Calculations on KLaRu$_{2}$O$_{6}$ in I-42m with LAK yield a density of states within about 0.2 eV of the Fermi level of 0.279 states/eV per atom, a spin polarisation near the Fermi level of -88.59 % and a largest spin moment on one atom of 1.427 μB.
With SevenNet-0 (machine-learned potential), we obtain for Zr$_{2}$N$_{2}$O in I4/mmm a bulk modulus of 132 GPa.
Calculations on spinel MgRh$_{2}$O$_{4}$ with AM05 yield a volume of 11 Å³/atom. Experiment gives it a volume of 11.08 Å³/atom (diffraction).
Calculations on a nanosheet of BiSb$_{3}$Se$_{3}$Te$_{3}$ (+1% in-plane uniaxial strain perpendicular to the shortest lattice vector) with r2SCAN meta-GGA (remark: doubtful) yield an ionization potential of 5.7 eV.
Calculations on BaSrTi$_{2}$O$_{6}$ in Fm-3m (+1.12% [001]/[110] shear strain) with HSE03 yield a theoretical band gap of 2.9 eV. As measured, Ba0.5Sr0.5TiO3 (alloy, Pm-3m) has an optical gap of 3.2 eV (film, spin-coated at 8000 rpm on Si(100), annealed 850 C, reflectance Tauc plot).
With PBE+U, we obtain for KLiMn$_{3}$O$_{6}$ in C2 (P = 8 GPa) an electron effective mass of 2.07 m_e.
With PET-MAD-S 1.6 (machine-learned potential), we obtain for YInB$_{2}$N$_{4}$ in P2/m a lowest optical phonon at the zone centre (negative if imaginary) of 86.49 cm⁻¹.
Calculations on Pb$_{2}$SeTe in P4/mmm with TPSS (remark: doubtful: it includes the strain energy of another functional's geometry) yield a formation energy of -0.5 eV/atom.